DFT results

Compound; Space group; Case; Functional; Calculated band-gap energy [eV]; measured
VN2F4; P-1, triclinic; -; PBEsol+DMFT; 0.00; -
CaBi2O6; P-31m, trigonal; +1% biaxial strain in the (0001) plane, other dimensions held; DSH; 3.78; -
YNbO4; I41/amd, tetragonal; +4.5% shear strain between [100] and [001]; rev-vdW-DF2; 4.10; unstrained YNbO4 (C2/c): optical gap 4.4 eV (luminescence excitation spectrum)
ordered Na0.5Li0.5O; P-6m2, hexagonal; -; HSE; 3.86; -
Mg2Sc2Co; I4/mmm; -; HSE; 0.00; -
Au6LiAg; Cmmm, orthorhombic; -0.75% uniaxial strain along [010]; r²SCAN; 0.00; -
vacancy-ordered double perovskite Cs2SnBr6; Fm-3m; -; HSE; 2.51; -
CdZn3O4; R3m; at 3 GPa; HSE; 1.69; CdZn3O4 (alloy, P63mc): band gap 2.46 eV (film, near-band-edge luminescence)